Calculated properties

| Formula | Symmetry | System | observed | Functional | Remark | Result |
|---|---|---|---|---|---|---|
| GeS$_{2}$ | P4$_{2}$/nmc | Cu$_{Ge}$, substituted fraction x = 1/8 | undoped GeS2 (amorphous, glass): optical gap 3.2 eV (approximate) | DFT-LDA | - | theoretical largest energy gap near the Fermi level 0.750 eV; theoretical energy of the lowest unoccupied state relative to the highest occupied state 0.000 eV |
| Cu2V2O7 | Fdd2 | - | ordered moment 0.93 μB (for Cu, neutron diffraction) | HSE06 hybrid DFT | not the ground state | largest atomic spin magnetic moment 0.771 μB |
| LaAuGe | - | (11$\bar{2}$0)-oriented film, thickness: approx. 9 Å, indexing: ordered cell, substitution: Cd for outermost Au | - | HISS | - | electronic density of states near the Fermi level (within about 0.2 eV) 0.781 states/eV per atom |
| GaTe | R-3m | sheet, 3 layers | GaTe (C2/m): ionisation energy 4.95 eV | GAM | - | ionization energy 4.65 eV |
| ZrCuAl(10$\bar{1}$0) | P$\bar{6}$2m | film thickness 11.3 Å | - | HSEsol | doubtful: it includes the strain energy of another functional's geometry | specific surface energy 2.34 J/m2 |
| YHf2Zr3N6 | P-1 | neutral Zr-on-Hf antisite, 36-atom cell | - | r2SCAN meta-GGA | - | average outward movement of the atoms coordinating the defect site 0.044 Å; displacement d$_{max}$ of the most displaced host atom 0.053 Å |
| NiCuC4N4 | - | sheet | - | optB88-vdW | - | ionization energy 6.40 eV |
| LaYGa$_{2}$Al$_{2}$(11$\bar{2}$0) | P$\bar{3}$m1 | film thickness 6.4 Å | - | r2SCAN meta-GGA | - | nearest-neighbor distance averaged over all atoms 2.732 Å; slab thickness between the outermost nuclei 4.528 Å; minimum distance between any two atoms 2.520 Å |
| Zr$_{2}$MoRh | P4/mmm | V$_{Rh}^{0}$, 32-atom supercell | - | r²SCAN+D3(BJ)-ATM+SOC | - | electronic density of states near the Fermi level (within about 0.4 eV) 0.814 states/eV per atom |
| Hf$_{2}$Sn$_{3}$Se$_{10}$ | C2/m | - | - | rVV10 | - | E$_{f}$ -0.65 eV per atom |
| Sc$_{4}$As$_{3}$S | Cmmm | As$_{i}^{0}$, 32-atom supercell | - | DFT (PBEsol) | - | electronic density of states near the Fermi level (within about 0.4 eV) 0.248 states/eV per atom |
| Ca$_{2}$Ni$_{4}$CuGe$_{3}$ | P$\bar{4}$m2 | Ni$_{Ge}^{0}$ (4-fold site), 30-atom supercell | - | DFT (PBEsol) | - | electronic density of states near the Fermi level (within about 0.4 eV) 0.651 states/eV per atom |